Calculated properties

Q: What does r2SCAN, from the Fermi surface give for Fe5Al6 (Immm)?
A: The mean plasma frequency is 2.20 eV.

Task: estimate the r2SCAN result for Nb$_{4}$Fe$_{4}$Si$_{7}$ (#139).
Answer: max. atomic moment 1.62 Bohr magnetons, spontaneous magnetization 0.00 T, Fermi-level spin polarization magnitude 0.00 % and ferromagnetic stabilization energy relative to the lowest competing magnetic order -23 meV per magnetic atom

Task: estimate the r2SCAN result for the (01-12) surface of Nd2CuIn3 (P3m1).
Answer: specific surface energy 0.99 J m⁻²

Q: What does r2SCAN+rVV10 give for Cs$_{2}$SnP$_{2}$(010) surface (#72)?
A: The ionisation energy is 2.62 eV.

Task: estimate the HSE06 result for SrTiGeO$_{5}$ (#14).
Answer: V/N 12.8 A^3/atom
Experimentally, it has a volume of 12.75 Å³/atom (diffraction).

Q: What does r2SCAN+rVV10 give for Y$_{3}$N$_{2}$ (#166)?
A: The G is 49 GPa and the E is 127 GPa.

Q: What does r2SCAN give for the (11-22) surface of Ba3CoN3 (P63/m)?
A: The work function Φ is 1.83 eV.

Task: estimate the HSE06 result for AgZn2GaS4 (I-42m).
Answer: theoretical direct band gap 2.77 eV and bandgap calculated with spin–orbit coupling (SOC) 2.76 eV

Task: estimate the r2SCAN+U result for the (10-10) surface of LaCrTeO6 (P-31c).
Answer: specific surface energy 1.29 J m⁻²

Q: What does r2SCAN give for Sc$_{4}$V$_{2}$O$_{9}$ (#165)?
A: The formation energy is -3.40 eV atom⁻¹.

Task: estimate the r2SCAN result for La$_{3}$Pt$_{4}$Zn$_{4}$(001) surface (#71).
Answer: specific surface energy 1.16 J m⁻²

Task: estimate the r2SCAN result for KAuHg (#12).
Answer: G 12 GPa and E 31 GPa

Task: estimate the r2SCAN result for LiInGe$_{2}$O$_{6}$ (#15).
Answer: V/N 12.1 A^3/atom

Task: estimate the r2SCAN+rVV10 result for BaIrAs$_{2}$(010) surface (#63).
Answer: specific surface energy 0.76 J m⁻²

Task: estimate the r2SCAN with independent particles and HSE06's gap, where absorption reaches 1 per μm result for CdBeS2 (Pna21) (gap: HSE06, wavelength: 589, thickness: 500).
Answer: optical absorption edge taken at α = 1 μm⁻¹ 3.66 eV

Task: estimate the r2SCAN+rVV10 result for Hf$_{5}$N$_{2}$(100) surface (#15).
Answer: work function Φ 3.21 eV